First-principles data

* Sr₂Pd₄InSn (space group P3̄m1): r2SCAN formation energy per atom -0.71 eV per atom
* Tl₂SrPuSe₄ (space group P2/m): r2SCAN+rVV10 formation energy per atom -1.36 eV per atom
* Sc₈MgAg₂ (space group C2/m): r2SCAN formation energy per atom -0.05 eV per atom
* MnNi₄Ir (space group Cmmm): r2SCAN formation energy per atom -0.11 eV per atom
* B2 PdCu (space group Pm3̄m): r2SCAN formation energy per atom -0.12 eV per atom [experimental value: formation enthalpy = -25.3 kJ/mol]
* Ca3NiIn3Sn2 (space group P-62m): r2SCAN formation energy per atom -0.54 eV per atom
* TaRhIrAl (space group I4̄m2): r2SCAN formation energy per atom -0.84 eV per atom
* Cu2InTe3 (space group Cc): r2SCAN+rVV10 formation energy per atom -0.24 eV per atom
* Ir₂Zn₃Ga (space group C2/c): r2SCAN formation energy per atom -0.26 eV per atom
* NiRh₃Se₈ (space group C2/m): r2SCAN+rVV10 formation energy per atom -0.43 eV per atom
* CaBi2S2F4 (space group I4/mmm): r2SCAN formation energy per atom -2.33 eV per atom
* Sr₃Al₂HfO₉ (space group P3̄m1): r2SCAN formation energy per atom -3.10 eV per atom
* TiV3C2As2 (space group P3m1): r2SCAN formation energy per atom -0.73 eV per atom
* YPtAsO (space group P4/nmm): r2SCAN formation energy per atom -1.95 eV per atom
* In₂AlAsSe₃ (space group Cm): r2SCAN+rVV10 formation energy per atom -0.67 eV per atom
* AgSn2Bi (space group P4/mmm): r2SCAN+rVV10 formation energy per atom 0.18 eV per atom